Crystal	Symmetry	Case	Functional	Remark	Result	observed
HfZrO4	Pban	+2% biaxial strain in the (100) plane	r2SCANh	-	calculated E_gap 5.64 eV	-
ordered In0.5Ga0.5Se	R3m	biaxial ε∥ = +1%, (0001) plane	PBEsol+D3	-	strain energy per atom 1.296 meV atom⁻¹; mean in-plane stress (negative in compression) 0.914 GPa	-
bcc In	-	-	SevenNet-l3i5 (machine-learned potential)	-	cell volume per atom 27.8 Å³/atom	In (I4/mmm): volume = 25.49 Å³/atom (diffraction)
ZnGaInO4	R3m	biaxial ε∥ = -2%, (0001) plane	GGA-PBEsol	-	lattice strain Δd/d0 of the (0001) planes 1.912 %	-
Ga2AlLi2As	P3m1	biaxial ε∥ = -1.5%, (10-10) plane	GGA-PBEsol	-	density of states within about 0.2 eV of the Fermi energy 0.197 states/eV per atom; strain energy per atom 2.131 meV atom⁻¹; mean in-plane stress (negative in compression) -1.249 GPa	-
ScTaCl8	P2	+4.5% shear strain between [010] and [100]	r2SCANh	-	calculated E_gap 3.04 eV	-
L11 PtPd	-	-	GGA-PBEsol	-	cell volume per atom 14.7 Å³/atom	-
Y3BAs4	P3m1	at 8 GPa	revPBE	-	cell volume per atom 25.6 Å³/atom	-
Mo2ReS5Se	-	sheet, +2% uniaxial strain along a shortest lattice vector	GGA-PBEsol	doubtful	vacuum work function 4.34 eV	-
wurtzite ZnO	P63mc	-	GGA-PBEsol	doubtful	mean high-frequency relative permittivity 5.713	electronic permittivity = 3.7 (wurtzite, 298 K)
Ni3Pt5	Cmm2	biaxial ε∥ = -1%, (100) plane	GGA-PBE	-	density of states within about 0.2 eV of the Fermi energy 1.561 states/eV per atom; spin polarization near EF -49.67 %; highest spin moment of any atom 0.862 μB; strain energy per atom 3.250 meV atom⁻¹; mean in-plane stress (negative in compression) -3.632 GPa	-
NiCoB2	Pmn21	[100] axis strained uniaxially by -0.5%	GGA-PBE	-	a-axis length 2.969 angstrom; b lattice parameter 5.444 angstrom; c-axis lattice parameter 3.920 angstrom; density 7.298 g/cm3; mean nearest-neighbour (NN) spacing 1.954 angstrom; minimum first-shell distance around Co 2.093 angstrom	-
c-BN	-	-	HSE06@PBE	-	calculated E_gap 5.87 eV	band gap = 6.4 eV (cubic)
W3Ag2	Fmmm	-	GGA-PBEsol	-	longest center-to-vertex distance in the Ag coordination polyhedron 3.234 angstrom	-
Sn2GeSi5	Pm	-	HSE	-	calculated lowest direct band-gap energy E_dir 0.971 eV	-
PbCa3F8	Pm-3m	-	PBEsol+D3	-	cell volume per atom 14.1 Å³/atom	-
ordered Sc0.25Al0.75N	Pm-3m	+3% uniaxial deformation along [110], cell otherwise fixed	PET-MAD-S 1.6 (machine-learned potential)	without LO-TO splitting	highest Γ-point phonon frequency 718 cm-1	-
2H-WSe2	P63/mmc	-	PBE+D3(BJ)	-	stiffness matrix element C13 13.05 GPa; stiffness matrix element C33 67.34 GPa; stiffness matrix element C44 23.36 GPa; isotropic Poisson ratio (VRH) 0.191	WSe2 (2H, P63/mmc): C33 = 52.1 GPa (few layers, 300 K, Raman spectroscopy with linear chain analysis), C44 = 18.6 GPa (few layers, 300 K, Raman spectroscopy with linear chain analysis)
HfSi4C5	R3m	-	GGA-PBEsol	-	hole effective mass (harmonic mean over directions) 0.772 m_0	-
ScAlO3	Cm	-	r²SCAN	-	cell volume per atom 10.7 Å³/atom	ScAlO3 (Pnma): volume = 9.30 Å³/atom (293 K, diffraction)
Cu3K3As2	R-3m	biaxial ε∥ = -1.5%, (0001) plane	r²SCAN	-	cell volume per atom 24.0 Å³/atom	-
ordered SrTi0.5Zr0.5O3	P4/mmm	-	rigid-ion Morse (force field)	-	cell volume per atom 13.3 Å³/atom	-
Ni2PtNbSi4	Pm	-	PET-OMat-S (machine-learned potential)	-	lowest zone-center optical phonon frequency (negative if imaginary) 81.62 cm-1	-
cubic Laves phase Ir2Y	-	-	GGA-PBEsol	-	lowest zone-center optical phonon frequency (negative if imaginary) 55.00 cm-1	-
Li2CuSb	F-43m	-1% biaxial strain in the (001) plane	GGA-PBEsol	-	cell volume per atom 15.2 Å³/atom	-
AgCuIn2Se4	Ama2	-	GGA-PBEsol	-	cell volume per atom 26.5 Å³/atom	-
ReMoTe4	P-6m2	-	vdW-DF-cx	doubtful: it includes the strain energy of another functional's geometry	heat of formation 0.04 eV atom⁻¹	-
Al3In2As3Sb2	Cm	-	GGA-PBE	-	calculated E_gap 0.39 eV	-
ordered Sc0.125In0.875N	C2/m	[001] axis strained uniaxially by -1%	GGA-PBE	-	cell volume per atom 12.8 Å³/atom	-
Sn7Ir5	I4mm	[001] axis strained uniaxially by +1.5%	LDA	doubtful	density of states within about 0.4 eV of the Fermi energy 0.381 states/eV per atom	-
Ca3AsSb	Pmm2	biaxial ε∥ = +1%, (001) plane	GGA-PBE	-	lowest zone-center optical phonon frequency (negative if imaginary) 69.28 cm-1	-
NaMoCs2F6	Fm-3m	+2.4% (111) biaxial strain, out-of-plane dimension fixed	GGA-PBE	-	lowest zone-center optical phonon frequency (negative if imaginary) 60.02 cm-1	-